B2NP [P3m1, no. 156] / r2SCAN (remark: without LO-TO splitting) / highest phonon wavenumber at q = 0 (without LO–TO splitting) 970 cm^-1
PdTe2 [P-3m1], -1% biaxial strain in the (0001) plane / PBE (remark: without LO-TO splitting) / highest phonon wavenumber at q = 0 (without LO–TO splitting) 180 cm^-1
Pt2CuAl [P4/mmm], +3.6% uniaxial strain along [001], other dimensions held / MACE-MPA-0 (machine-learned potential) (remark: without LO-TO splitting) / highest phonon wavenumber at q = 0 (without LO–TO splitting) 214 cm^-1
MgGeSi2N4 [I-4, no. 82] / MACE-MPA-0 (machine-learned potential) (remark: without LO-TO splitting) / highest phonon wavenumber at q = 0 (without LO–TO splitting) 863 cm^-1
trigonal Te [P3121], +2% biaxial strain in the (0001) plane, other dimensions held / PBE (remark: without LO-TO splitting) / highest phonon wavenumber at q = 0 (without LO–TO splitting) 132 cm^-1; vs measured: unstrained Te (P3221): highest zone-centre phonon = 141 cm⁻¹ (Raman at room temperature)
Nb3Sb [Pm-3n, no. 223] / CHGNet 0.3.0 (machine-learned potential) (remark: without LO-TO splitting) / highest phonon wavenumber at q = 0 (without LO–TO splitting) 151 cm^-1; vs measured: highest zone-centre phonon = 257 cm⁻¹ (single crystal, 283 K, Raman scattering)
Co2RhTa [P4/mmm, no. 123] / PBE (remark: without LO-TO splitting) / highest phonon wavenumber at q = 0 (without LO–TO splitting) 247 cm^-1
titanium orthosilicate [P2, no. 3] / rigid-ion Morse (force field) (remark: without LO-TO splitting) / highest phonon wavenumber at q = 0 (without LO–TO splitting) 1028 cm^-1